eta-Nb3Cr3C by DFT (r2SCAN) => mean atomic volume 14 Å³ per atom
FeNbTe2 (P2_1/c) by r2SCAN+rVV10 => mean atomic volume 24 Å³ per atom; vs lab value: volume 22.91 Å³/atom (293 K, diffraction)